Within DFT-r2SCAN, Zr substituting for Hf in HfGeO4 (space group I41/a) (1 in 4) is found to have an energy of substitution of 0.15 eV. Within DFT (LDA), C54 TiGe2 (space group Fddd) (remark: doubtful: it includes the strain energy of another functional's geometry) is found to have an enthalpy of formation of -0.51 eV per atom. C substituting for N (site 1 of 3) in HfZrTiN3 (space group Imm2) (16.7% C) was studied in AM05, where its density of states N(E) averaged over approximately E_F ± 0.4 eV equals 0.331 states/eV per atom. Within DFT-PBEsol, a neutral C vacancy (site 1 of 2) in CSi2 (space group P3m1) (24-atom cell) (remark: doubtful: the cells may differ in a second way, such as a distortion that only some of them made, so their differences needn't come from the stated change) is found to have a density of states N(E) averaged over approximately E_F ± 0.4 eV of 0.138 states/eV per atom. Within PBEsol+D3, a two-dimensional crystal of BiSbSe2Te (space group C2/m, no. 12) (1-layer) is found to have an electron affinity (EA) of 4.57 eV. Within DFT-PBE, a (010)-oriented surface of Ga2AlP2As (space group Cm, no. 8) (7.8 Å thick) is found to have an ionization potential of 5.34 eV. Ga3Al3As5Sb (space group P1, no. 1) was studied in DFT-r2SCAN, where its length of lattice vector a equals 4.073 angstrom, its unit-cell parameter b equals 7.048 angstrom and its unit cell dimension c equals 10.77 angstrom. A neutral Li interstitial in SnSi3 (space group P-4m2) (32-atom cell, Si-rich) was studied in PET-OMat-S (machine-learned potential), where its formation enthalpy equals -0.10 eV. La6In8GaGe (lanthanum indium gallium germanide) (space group I4/m, no. 87) was studied in PET-OMAD-S (machine-learned potential), where its enthalpy of formation equals -0.57 eV per atom. Within MACE-MPA-0 (machine-learned potential), antiferrodistortive EuTiO3 is found to have a mean atomic volume of 12.2 Å^3/atom. As measured, EuTiO3 (Pm-3m) has a volume of 11.91 Å³/atom (diffraction). Within DFT-PBEsol, a neutral In-on-P antisite in InAlPAs (space group R3m) (28-atom cell) is found to have a mean radial displacement of the defect's first coordination shell (positive outward) of 0.180 angstrom and a largest displacement magnitude among host-lattice atoms of 0.327 angstrom. Within PET-MAD-S 1.6 (machine-learned potential), Cd replacing In (Cd_In) (site 3 of 3) in In3AlPAs3 (space group P3m1, no. 156) (1-in-12 replacement) is found to have an energy of substitution of 0.69 eV. Within DFT (LDA), a (11-20)-oriented surface of Ti2CN (space group R-3m, no. 166) (8.9 Å thick) is found to have a density of states N(E) averaged over approximately E_F ± 0.2 eV of 0.441 states/eV per atom. Within DFT-PBEsol, a neutral vacant Si site (Va_Si) (6-fold site) in GeSi5N8 (space group R-3m, no. 166) (28-atom supercell, elemental reference states) is found to have a formation enthalpy of 9.42 eV. Within DFT-PBE, a neutral vacant Hg site (Va_Hg) in HgCdSTe (space group P-4m2, no. 115) (32-atom supercell, elemental reference states) (remark: doubtful) is found to have a formation enthalpy of 1.61 eV. Within DFT-PBEsol, SnSiGe8C2 (space group Cm, no. 8) is found to have a density ρ of 5.358 g/cm3, an average nearest-neighbor distance ⟨d_NN⟩ of 2.202 angstrom, a length of lattice vector a of 19.84 angstrom, a unit-cell parameter b of 3.789 angstrom, a unit cell dimension c of 6.567 angstrom and an angle between the a and c axes of the conventional cell of 109.3 degrees. A two-dimensional crystal of WMoS4 (tungsten molybdenum sulfide) (space group Pmma, no. 51) (2L) was studied in DFT (LDA), where its ionization potential equals 5.37 eV. Within PBE+D3, GeSiO4 (space group P21/c) (remark: doubtful: it includes the strain energy of another functional's geometry) is found to have an enthalpy of formation of -2.17 eV per atom. A (101)-oriented surface of tetragonal TlInSe2 (space group I4/mcm, no. 140) (5.2 Å thick) was studied in DFT-PBEsol, where its electron affinity (EA) equals 3.30 eV. K6Cl5Br (space group C2/m, no. 12) was studied in DFT-PBEsol, where its isotropic shear modulus μ (Hill approximation) equals 9.62 GPa and its polycrystalline Young's modulus (Hill) equals 24.49 GPa. Within MACE-MPA-0+D3(BJ) (machine-learned potential), Ca2TiSnO6 (calcium titanium tin oxide) (space group P4/mmm, no. 123) is found to have an enthalpy of formation of -2.82 eV per atom. Hf5VC2N4 (space group Cm, no. 8) was studied in DFT-PBEsol, where its density of states N(E) averaged over approximately E_F ± 0.4 eV equals 0.315 states/eV per atom, its spin polarisation in the vicinity of the Fermi level equals 7.76 % and its largest atomic spin magnetic moment equals 0.771 μ_B. the Ag-Mg-Zn compound Ag2MgZn3 (space group Cmcm, no. 63) was studied in DFT-r2SCAN, where its density ρ equals 7.493 g/cm3, its average nearest-neighbor distance ⟨d_NN⟩ equals 2.628 angstrom, its length of lattice vector a equals 5.093 angstrom, its unit-cell parameter b equals 9.403 angstrom, its unit cell dimension c equals 8.073 angstrom and its mean bond length at the Zn site for 6-fold coordination equals 2.567 angstrom. Within DFT (LDA), MnZn (space group Pm-3m) is found to have a density of states N(E) averaged over approximately E_F ± 0.2 eV of 0.557 states/eV per atom, a mean Fermi speed of 3.256 10⁵ m/s, a spin polarisation in the vicinity of the Fermi level of -2.36 % and a largest atomic spin magnetic moment of 3.046 μ_B. When Mn0.50Zn0.50 (alloy, β1, CsCl type, Pm-3m) is measured, the ordered moment is 3.4 μB (for Mn, canted, total Mn moment, neutron diffraction). Within optB88-vdW, In2Ga2As2SbP (space group Pm, no. 6) is found to have a mean atomic volume of 27.7 Å^3/atom. A (100)-oriented surface of LiGaS2 (lithium gallium sulfide) (space group Pmn21, no. 31) (5.7 Å thick) was studied in DFT-PBEsol, where its ionization potential equals 6.14 eV. Within DFT-r2SCAN, a (110)-oriented surface of CdSe (cadmium selenide) (space group Fm-3m, no. 225) (8.0 Å thick) is found to have a surface energy per unit area of 0.54 J/m². AlN (aluminum nitride) (space group F-43m, no. 216) was studied in GW (G₀W₀@PBE), where its computed E_gap equals 4.78 eV. In experiments on it, the band gap is 5.34 eV (zinc blende, indirect). Rb2AgInCl6 double perovskite was studied in PBE+D3 (remark: doubtful: it includes the strain energy of another functional's geometry), where its enthalpy of formation equals -1.60 eV per atom. Rb2BiAsO6 (space group Fm-3m, no. 225) was studied in DFT (LDA), where its mean atomic volume equals 13.6 Å^3/atom. A slab cut parallel to the (100) plane of MoO2 (molybdenum oxide) (approximately 9 Å thick) was studied in DFT (LDA) (remark: doubtful), where its density of states N(E) averaged over approximately E_F ± 0.2 eV equals 0.679 states/eV per atom and its largest atomic spin magnetic moment equals 0.827 μ_B. A neutral vacant Cu site (Va_Cu) in vulcanite CuTe (32-atom cell, Te-rich growth conditions) was studied in r2SCAN+D3(BJ), where its formation enthalpy equals 0.24 eV.